When Ge is calculated with GFN1-xTB (tight binding), the volume is 24 Å3/atom. In experiments on it, the volume is 22.63 Å³/atom (diffraction).